Simulation summary

1. skutterudite KCo4Sb12: r²SCAN maximum local magnetic moment 0.35 Bohr magnetons, spontaneous magnetization 0.03 T, magnitude of the spin polarization at the Fermi level 100 %, min(E_non-FM) − EFM 13 meV per magnetic atom
2. GdFe4B (space group P6/mmm, No. 191): r²SCAN maximum local magnetic moment 7.35 Bohr magnetons, spontaneous magnetization 0.20 T, magnitude of the spin polarization at the Fermi level 19 %, min(E_non-FM) − EFM -89 meV per magnetic atom
3. ZnNiSi2O6 (space group C2/c, No. 15): r2SCAN+U maximum local magnetic moment 1.72 Bohr magnetons, spontaneous magnetization 0.00 T, min(E_non-FM) − EFM -1 meV per magnetic atom
4. RuNbO4 (space group Cmmm, No. 65): r²SCAN (remark: the magnetic order is undecided) maximum local magnetic moment 0.74 Bohr magnetons, spontaneous magnetization 0.21 T, magnitude of the spin polarization at the Fermi level 68 %, min(E_non-FM) − EFM 3 meV per magnetic atom
5. Sc2TaCo3 (space group Cmmm, No. 65): r2SCAN+rVV10 maximum local magnetic moment 1.33 Bohr magnetons, spontaneous magnetization 0.28 T, magnitude of the spin polarization at the Fermi level 60 %, min(E_non-FM) − EFM 69 meV per magnetic atom
6. SrV4O10 (space group P-1): r2SCAN+U (remark: the magnetic order is undecided) maximum local magnetic moment 0.66 Bohr magnetons, spontaneous magnetization 0.12 T, min(E_non-FM) − EFM 0.0 meV per magnetic atom
7. Mn3GeC (space group I4/mcm, No. 140): r²SCAN maximum local magnetic moment 3.00 Bohr magnetons, spontaneous magnetization 0.21 T, magnitude of the spin polarization at the Fermi level 30 %, min(E_non-FM) − EFM -64 meV per magnetic atom
8. SrCu2O3 (space group Cmmm, No. 65): r²SCAN maximum local magnetic moment 0.51 Bohr magnetons, spontaneous magnetization 0.00 T, min(E_non-FM) − EFM -105 meV per magnetic atom
9. Ca3BiO (space group Pm-3m): r2SCAN+rVV10 (remark: the magnetic order is undecided) maximum local magnetic moment 0.02 Bohr magnetons, spontaneous magnetization 0.02 T, magnitude of the spin polarization at the Fermi level 5 %
10. AgNpSe2 (space group P21/c, No. 14): r²SCAN maximum local magnetic moment 3.79 Bohr magnetons, spontaneous magnetization 0.48 T, min(E_non-FM) − EFM 2 meV per magnetic atom
11. Ba2Ag3Ga (space group Imm2): r2SCAN+rVV10 maximum local magnetic moment 0.10 Bohr magnetons, spontaneous magnetization 0.04 T, magnitude of the spin polarization at the Fermi level 14 %
12. V6MnGe (space group P4/mmm, No. 123): r²SCAN maximum local magnetic moment 1.80 Bohr magnetons, spontaneous magnetization 0.08 T, magnitude of the spin polarization at the Fermi level 63 %, min(E_non-FM) − EFM 9 meV per magnetic atom
13. β-FeMoO4 (space group C2/m): r2SCAN+U maximum local magnetic moment 3.46 Bohr magnetons, spontaneous magnetization 0.00 T, min(E_non-FM) − EFM -1 meV per magnetic atom
14. Ta7Cr (space group R-3m, No. 166): r²SCAN maximum local magnetic moment 2.65 Bohr magnetons, spontaneous magnetization 0.00 T, magnitude of the spin polarization at the Fermi level 0.00 %, min(E_non-FM) − EFM -155 meV per magnetic atom
15. ScZr2Bi (space group P42/mmc): r²SCAN (remark: the magnetic order is undecided) maximum local magnetic moment 0.10 Bohr magnetons, spontaneous magnetization 0.01 T, magnitude of the spin polarization at the Fermi level 3 %, min(E_non-FM) − EFM 0.0 meV per magnetic atom
16. RbO3 (space group P21/c): r2SCAN+U maximum local magnetic moment 0.29 Bohr magnetons, spontaneous magnetization 0.00 T, min(E_non-FM) − EFM -1 meV per magnetic atom
17. Sr2ScCrAsO3 (space group P4/nmm): r²SCAN maximum local magnetic moment 3.11 Bohr magnetons, spontaneous magnetization 0.00 T, magnitude of the spin polarization at the Fermi level 0.00 %, min(E_non-FM) − EFM -197 meV per magnetic atom
18. A15 Ti3Pt: r2SCAN+rVV10 (remark: the magnetic order is undecided) maximum local magnetic moment 0.41 Bohr magnetons, spontaneous magnetization 0.09 T, magnitude of the spin polarization at the Fermi level 3 %, min(E_non-FM) − EFM -9 meV per magnetic atom
19. Zr2TiN (space group P63/mmc, No. 194): r²SCAN (remark: the magnetic order is undecided) maximum local magnetic moment 0.22 Bohr magnetons, spontaneous magnetization 0.00 T, magnitude of the spin polarization at the Fermi level 0.00 %, min(E_non-FM) − EFM -1 meV per magnetic atom
20. Y4MnTe7 (space group Cm): r²SCAN maximum local magnetic moment 4.46 Bohr magnetons, spontaneous magnetization 0.00 T, min(E_non-FM) − EFM -3 meV per magnetic atom
21. beta-CuNb2O6: r2SCAN+U maximum local magnetic moment 0.74 Bohr magnetons, spontaneous magnetization 0.00 T, min(E_non-FM) − EFM -3 meV per magnetic atom
22. Cu6FeO8 (space group Fm-3m, No. 225): r2SCAN+U (remark: the magnetic order is undecided) maximum local magnetic moment 4.08 Bohr magnetons, spontaneous magnetization 0.25 T, magnitude of the spin polarization at the Fermi level 68 %, min(E_non-FM) − EFM -37 meV per magnetic atom
23. half-Heusler MnPtSb: r²SCAN maximum local magnetic moment 4.12 Bohr magnetons, spontaneous magnetization 0.81 T, magnitude of the spin polarization at the Fermi level 43 %, min(E_non-FM) − EFM 125 meV per magnetic atom [expt.: ordered moment = 4.02 μB (for Mn, the spin part alone, by x-ray magnetic circular dichroism), saturation magnetisation = 0.691 T (bulk value, approximate)]
24. NbMnB3 (space group Cmcm, No. 63): r²SCAN maximum local magnetic moment 2.33 Bohr magnetons, spontaneous magnetization 0.00 T, magnitude of the spin polarization at the Fermi level 0.00 %, min(E_non-FM) − EFM -19 meV per magnetic atom